First-principles data

Compound  Space group  Case  Method  Remark  Result  measured
C4SiTi2W  Pm  -  GGA-PBEsol  -  density of states within about 0.4 eV of the Fermi level 0.358 states/eV per atom  -
AsSn2Te  R-3m  (11-20) surface, 8.4 Å thin film  GGA-PBEsol  -  surface energy 0.4 J/m²  -
La6Sb3As2Te  C2/m  -  r²SCAN+SOC  -  density of states within about 0.4 eV of the Fermi level 0.251 states/eV per atom  -
BrGa2ITe2  Cm  -  r²SCAN+D3(BJ)  -  lattice constant a 15.43 Å; lattice constant b 4.124 Å; lattice constant c 7.201 Å  -
Co2HfP2  P-3m1  neutral nitrogen in an interstitial position, calculated in a cell of 30 atoms  HSE06 hybrid DFT  -  density of states within about 0.4 eV of the Fermi level 0.418 states/eV per atom  -
AgMg5Sn4  P4/mmm  (110) surface, 4.7 Å thin film  GGA-PBEsol  -  work function 4.1 eV  -
BPPt6Sr2  R-3m  neutral vacancy on the strontium sublattice, calculated in a cell of 30 atoms  HSE06 hybrid DFT  -  density of states within about 0.4 eV of the Fermi level 0.247 states/eV per atom  -
AuIn4PdSr2  Amm2  nickel replacing palladium, 1-in-4 replacement  GGA-PBEsol  -  density of states within about 0.4 eV of the Fermi level 0.421 states/eV per atom  -
Ru2W  I41/amd  (001) surface, 17.6 Å thin film  HSE06 hybrid DFT  -  work function 5.0 eV  -
BrEu2P  R-3m  -  PBEsol+SOC  -  net magnetic moment 3.4 μB per atom  -
Co5Zr  F-43m  gold replacing cobalt (16-fold site), 1-in-20 replacement  DFT-LDA  -  density of states within about 0.4 eV of the Fermi level 1.460 states/eV per atom; spin polarisation near the Fermi level -65.97 %; net spin moment of the cell 23.65 μB; largest spin moment on one atom 1.659 μB  -
Ba2S5Si  Cm  -  GGA-PBEsol  doubtful  mean electron effective mass 0.99 electron masses  -
RbZn2BO3Br2  R32  Se substituting for Br, 1 in 8  r2SCAN meta-GGA  -  substitution energy 2.8 eV  -
MoNbW6  P4/mmm  neutral vacancy on the molybdenum sublattice, 32-atom cell, chemical potentials of the pure elements  r2SCAN meta-GGA  -  formation energy 4.1 eV  -
CuCdAlS3  Cm  -  r²SCAN+D3(BJ)-ATM  doubtful: it includes the strain energy of another functional's geometry  formation energy -0.9 eV per atom  -
Ba2LaRuO6  R-3  -  OFR2  not the ground state  largest spin moment on one atom 1.975 μB  Ba2LaRuO6 (P-1): ordered moment = 1.96 μB (powder, for Ru, neutron diffraction)